Task: estimate the HSE06 result for Ga2ZnCu2Se4S (space group Cm, monoclinic).
Answer: onset of strong absorption (10 per μm) 2.520 eV, reflectance at 589 nm 25.14 %, refractive index at 589 nm 2.981, extinction coefficient at 589 nm 0.282, refractive index at 193 nm 2.603 and extinction coefficient at 193 nm 1.704

Task: estimate the HSE06 result for HgSn2S3 (space group I4/mmm, tetragonal).
Answer: density of states within about 0.4 eV of the Fermi level 0.219 states/eV per atom

Task: estimate the LDA result for B_C (3-fold site) in Cr2Y2C3 (space group C2/m, monoclinic) (substituted fraction x = 1/12).
Answer: density of states within about 0.4 eV of the Fermi level 0.625 states/eV per atom

Task: estimate the MS-PBEl result for Ir_Al in B20 AlPt (space group P2_13, cubic) (substituted fraction x = 1/32).
Answer: density of states within about 0.4 eV of the Fermi level 0.269 states/eV per atom

Task: estimate the BEEF-vdW result for Pt3TeS2Se3 (space group Cm, monoclinic).
Answer: density of states within about 0.4 eV of the Fermi level 0.233 states/eV per atom

Q: What does MS0 give for P substituting for Te in Cu2NiZnTe4 (space group I-42m) (1 in 16) (remark: doubtful: it includes the strain energy of another functional's geometry)?
A: The substitution energy is 0.87 eV.

Task: estimate the WC result for the (100) surface of Zr2Ni2In (space group Cmmm) (7.8 Å film).
Answer: work function 3.52 eV

Q: What does PET-OMat-S (machine-learned potential) give for the (11-20) surface of CoPd2Ni (space group R3m) (5.3 Å film)?
A: The surface energy is 1.73 J/m².

Q: What does GGA-PBEsol give for a neutral F vacancy in YSeF (space group P4/nmm) (24-atom cell) (remark: doubtful: the moment doesn't fit the electron count, so bands are partly filled on this k-mesh)?
A: The net spin moment of the cell is 0.778 μB and the largest spin moment on one atom is 0.046 μB.

Q: What does r²SCAN give for W6As11Br (space group Cm)?
A: The density of states within about 0.4 eV of the Fermi level is 0.450 states/eV per atom.

Task: estimate the GGA-PBEsol result for Zn5Cu4Pd (space group P4/mmm, tetragonal).
Answer: volume 12.6 Å³ per atom

As measured, bulk MgMoO4 (C2/m) has a band gap of 4.97 eV (single crystal, optical absorption edge).
Task: estimate the HSE06 result for the (010) surface of wolframite-type MgMoO4 (space group P2/c) (5.7 Å film).
Answer: calculated smallest direct gap 4.770 eV

Q: What does HSE03 give for In4CuAg (space group Cccm, orthorhombic) (remark: doubtful)?
A: The density of states within about 0.4 eV of the Fermi level is 0.319 states/eV per atom.

Q: What does LDA give for neutral F_i in IrLaSbO6 (space group P312, trigonal) (calculated in a cell of 27 atoms)?
A: The density of states within about 0.4 eV of the Fermi level is 0.483 states/eV per atom, the spin polarisation near the Fermi level is -23.76 %, the net spin moment of the cell is 3.849 μB and the largest spin moment on one atom is 0.737 μB.

Task: estimate the r²SCAN result for PdV7Nb (space group Imm2, orthorhombic).
Answer: density of states within about 0.4 eV of the Fermi level 1.031 states/eV per atom and energy of mixing from Nb8Pd and V8Pd in the I4/mmm structure 16.40 meV/atom

Task: estimate the LDA result for neutral V_N (site 2 of 7) in InSc5YN7 (space group Cm, monoclinic) (28-atom cell, chemical potentials of the pure elements) (remark: doubtful: it includes the strain energy of another functional's geometry).
Answer: formation energy 3.05 eV

Task: estimate the SevenNet-0 (machine-learned potential) result for YScSe2O6F2 (space group Pm).
Answer: bulk modulus 63 GPa

Q: What does r²SCAN give for a (001)-oriented surface of PtU (space group Cmcm, orthorhombic) (7.9 Å thick film) (remark: doubtful: it includes the strain energy of another functional's geometry)?
A: The surface energy is 1.23 J/m².

Task: estimate the HSE06 result for a (101)-oriented surface of Pd5Rh (space group P4/mmm, tetragonal) (10.6 Å thick film).
Answer: work function 4.84 eV

Q: What does GGA-PBEsol give for a (110)-oriented surface of PbRhZrLi (space group F-43m, cubic) (6.9 Å thick film)?
A: The surface energy is 1.58 J/m².

Task: estimate the r²SCAN result for As substituting for V in V3Co (space group Pm-3n) (1 in 24).
Answer: lattice constant a 4.617 Å, mean distance from the doped site to its 14 nearest neighbours 2.701 Å and change in volume per atom 0.098 %

Q: What does HSE06 give for Mo substituting for W in Zr3WN6 (space group Cmc21) (1 in 4) (remark: doubtful: it includes the strain energy of another functional's geometry)?
A: The substitution energy is 0.30 eV.

Task: estimate the HSE06 result for Ba4TeI4 (space group C2/m, monoclinic).
Answer: density of states within about 0.2 eV of the Fermi level 0.360 states/eV per atom

Q: What does vdW-DF2 give for a (100)-oriented surface of Zn2AuMn (space group I-4m2, tetragonal) (8.0 Å thick film) (remark: doubtful: it includes the strain energy of another functional's geometry)?
A: The surface energy is 1.05 J/m².